DFT results

When VReBr6 (P-31m) is calculated with r²SCAN+U, the volumetric mass density is 4.82 g/cm^3 and the energy relative to competing phases is 14 meV per atom.

When monoclinic potassium chromium uranium oxide KCrUO6 (P21/c, No. 14) is calculated with r²SCAN+U, the ΔEf is -2.60 eV/atom.

We ran r2SCAN on orthorhombic Gd2B3C2 (Cmmm, No. 65) and found that its bulk elastic modulus is 150 GPa.

We ran r2SCAN on rhombohedral lithium mercury oxide Li2HgO2 (R-3m, No. 166) and found that its volumetric mass density is 6.61 g/cm^3, its energy relative to competing phases is 48 meV per atom and its cohesive energy per atom is 3.29 eV/atom.

We ran r²SCAN+rVV10 on RbBiCo2O6 (P312) (no spin) and found that its volume per atom is 15.4 Å3/atom.

We ran r2SCAN on KPF6 (P63/m) and found that its volumetric mass density is 2.74 g/cm^3, its energy relative to competing phases is 14 meV per atom and its cohesive energy per atom is 4.20 eV/atom. In the lab, KPF6 (phase not stated) shows a density of 2.591 g/cm³.

We ran PBE on cubic caesium manganese chloride (Pm-3m, No. 221) and found that its volumetric mass density is 3.62 g/cm^3, its energy relative to competing phases is 32 meV per atom and its cohesive energy per atom is 3.30 eV/atom. Experiment gives CsMnCl3 (CsMnCl3 I (rhombohedral, 9-layer), R-3m) a density of 3.49 g/cm³ (X-ray density).

When alpha-diarsenic tritelluride is calculated with r²SCAN+rVV10, the ΔEf is -0.01 eV/atom. In the lab, it shows a formation enthalpy of -9 kcal/mol (298 K).

We ran HSE06 on tetragonal potassium thallium indium telluride K2TlInTe4 (I-4, No. 82) and found that its computed bandgap is 1.58 eV.

When grumiplucite (Bi2HgS4) (C2/m) is calculated with HSE06, the computed bandgap is 1.90 eV. In the lab, it shows a band gap of 1.41 eV (powder, diffuse reflectance).

When tetragonal lithium nickel titanium oxide Li2NiTiO4 (I-4m2, No. 119) is calculated with r²SCAN+U, the volumetric mass density is 4.38 g/cm^3 and the energy relative to competing phases is 41 meV per atom.

We ran r²SCAN+rVV10 on layered LiVO2 and found that its net magnetic moment μ is 0.00 μ_B/atom.

When K2MnV2O7 (P-421m) is calculated with r²SCAN+U (remark: the magnetic order is undecided), the maximum local moment m_max is 4.01 Bohr magnetons, the net magnetization is 0.00 T and the E(lowest non-FM order) − E(FM) is -1 meV per magnetic atom.

When Ba2EuMg3Ag3 (Amm2) is calculated with PBE, the maximum local moment m_max is 6.83 Bohr magnetons, the net magnetization is 0.00 T, the Fermi-level spin polarization magnitude is 0.0 % and the E(lowest non-FM order) − E(FM) is -1 meV per magnetic atom.

When orthorhombic Mg3OCl4 (Ima2, No. 46) is calculated with PBE, the net magnetic moment μ is 0.00 μ_B/atom.

We ran PBE on orthorhombic Er2HfO4Br2 (Ccce, No. 68) and found that its ΔEf is -3.07 eV/atom.